[r2SCAN] Ru2Si (#225), at 8 GPa (remark: without LO-TO splitting): ω_max(Γ) = 424 cm⁻¹
[PBEsol] Ta2AlC MAX phase (P63/mmc): atomic volume = 14.1 A^3/atom
[SevenNet-l3i5 (machine-learned potential)] Cu3InC (#221): formation energy = 0.39 eV atom⁻¹
[HSE06] Na2InGaH4 (#38), under uniaxial strain of +2.4% in the [001] direction: lowest zone-center optical phonon frequency (negative if imaginary) = -38.68 cm⁻¹
[HSE06] Ti3WPd2 (Cmmm), at 4.5 GPa: density of states N(E) averaged over approximately EF ± 0.2 eV = 0.706 states/eV per atom
[LDA] XA-type Fe2CoSi: net magnetization = 1.16 Bohr magnetons per atom [observed: saturation moment per atom = 1.3 μB (polycrystal, 1.8 K, SQUID magnetometry)]
[PBEsol] L12 TiNi3 (#221) (remark: without LO-TO splitting): ω_max(Γ) = 280 cm⁻¹
[r²SCAN+D3(BJ)] TiTaS (#129): density of states N(E) averaged over approximately EF ± 0.4 eV = 0.501 states/eV per atom, highest zone-center phonon frequency of the computed cell = 366.0 cm⁻¹
[r²SCAN+D3(BJ)-ATM] Cs3RbPd2Te4 (C2), at 1 GPa (remark: doubtful): relative permittivity εr (electronic contribution, averaged over directions) = 6.627, polarization-averaged long-wavelength refractive index = 2.574
[MACE-MPA-0 (machine-learned potential)] YZn2Ga2 (I4/mmm): VRH shear modulus G = 42.24 GPa, E_VRH = 108.4 GPa, second-order elastic constant C11 = 126.9 GPa, second-order elastic constant C12 = 53.86 GPa, second-order elastic constant C13 = 65.20 GPa, second-order elastic constant C33 = 127.2 GPa
[LDA] In3GaSe2S2 (#8): computed smallest valence-to-conduction band gap at the same k-point = 1.231 eV
[SevenNet-l3i5 (machine-learned potential)] Pb4SnS3Se2 (Imm2), -2% biaxial strain in the (100) plane: strain energy per atom = 5.912 meV atom⁻¹, half-trace of the in-plane stress tensor (compression negative) = -1.748 GPa
[r2SCAN] K3GeSe3 (#12), -3.6% biaxial strain in (010), no Poisson relaxation: half-trace of the in-plane stress tensor (compression negative) = -2.334 GPa
[r²SCAN+SOC] LaZnAl2Si (#42): atomic volume = 19.4 A^3/atom
[HSE06] PtAu2 (P-3m1) (remark: without LO-TO splitting): ω_max(Γ) = 141 cm⁻¹
[optB86b-vdW] CoAl2Cu (#123): net magnetization = 0.10 Bohr magnetons per atom
[PET-MAD-S 1.6 (machine-learned potential)] In2Al2As3Bi (#160): second-order elastic constant C44 = 23.23 GPa, Poisson's ratio from the Hill-averaged bulk and shear moduli = 0.300, longitudinal sound velocity vl (polycrystalline) = 4.082 km s⁻¹, vt (polycrystal) = 2.180 km s⁻¹, θD from elastic constants = 239.8 K
[DSH] In3GaP3As (#8), (001)-plane biaxial strain: +1.2%: computed VBM–CBM gap = 1.10 eV
[HISS] KAg3ZrSe4 (P-43m): second-order elastic constant C44 = 3.35 GPa, Poisson's ratio from the Hill-averaged bulk and shear moduli = 0.400
[SevenNet-l3i5 (machine-learned potential)] Pd5Li (#65): bulk modulus = 141 GPa
[PBEsol] Fe8Co2AlSn (#139): formation energy = -0.01 eV atom⁻¹
[HSE06] ZrTi2Al4 (#139): second-order elastic constant C33 = 211.2 GPa, second-order elastic constant C44 = 74.54 GPa, Poisson's ratio from the Hill-averaged bulk and shear moduli = 0.229, longitudinal sound velocity vl (polycrystalline) = 7.414 km s⁻¹, vt (polycrystal) = 4.396 km s⁻¹, θD from elastic constants = 562.7 K
[PET-OMAD-S (machine-learned potential)] YInGaAlN4 (#6): VRH shear modulus G = 52.90 GPa, E_VRH = 141.1 GPa, highest zone-center phonon frequency of the computed cell = 701.0 cm⁻¹, ΔE_mix vs. Pmm2 YGa2AlN4 and Pmm2 YIn2AlN4 = 0.832 meV atom⁻¹, Poisson's ratio from the Hill-averaged bulk and shear moduli = 0.334, longitudinal sound velocity vl (polycrystalline) = 6.215 km s⁻¹
[r2SCAN] wurtzite-stannite Cu2ZnSnS4: a-axis length = 7.609 Å, unit-cell parameter b = 6.614 Å, c = 6.304 Å, crystallographic density Dx = 4.600 g cm⁻³, average nearest-neighbor distance ⟨dNN⟩ = 2.316 Å, mean S–neighbor distance (4 nearest neighbors) = 2.346 Å [observed: Cu2ZnSnS4 (kesterite, I-4): density = 4.6 g/cm³ (X-ray density from cell and atomic weights, approximate)]
[HSE06] Cu2GaScTe4 (#82): computed smallest valence-to-conduction band gap at the same k-point = 1.813 eV, harmonic mean of the directional hole effective masses = 0.821 m_e
[PBEsol] Mo7Ag (#123): second-order elastic constant C33 = 402.6 GPa, second-order elastic constant C44 = 105.2 GPa, Poisson's ratio from the Hill-averaged bulk and shear moduli = 0.327, longitudinal sound velocity vl (polycrystalline) = 6.085 km s⁻¹, vt (polycrystal) = 3.087 km s⁻¹, θD from elastic constants = 413.0 K
[PBEsol] Rb2HfF4Cl2 (C2/m): lowest zone-center optical phonon frequency (negative if imaginary) = 32.70 cm⁻¹, relative permittivity εr (electronic contribution, averaged over directions) = 2.419, polarization-averaged long-wavelength refractive index = 1.555
[rVV10] MoO3-II, (001)-plane biaxial strain: +1.5%: lowest zone-center optical phonon frequency (negative if imaginary) = 94.31 cm⁻¹
[PET-OMAD-S (machine-learned potential)] Hf3TaBi2P2 (#156): second-order elastic constant C44 = 103.5 GPa, Poisson's ratio from the Hill-averaged bulk and shear moduli = 0.303, longitudinal sound velocity vl (polycrystalline) = 4.035 km s⁻¹, vt (polycrystal) = 2.144 km s⁻¹, θD from elastic constants = 261.6 K
[rVV10] Mg2Al2S2Se3 (#164): computed smallest valence-to-conduction band gap at the same k-point = 1.112 eV
[HISS] Ge5Sn3C6 (#8): computed VBM–CBM gap = 0.00 eV
[LDA] Zr6Si2Al (P-62m): density of states N(E) averaged over approximately EF ± 0.2 eV = 1.121 states/eV per atom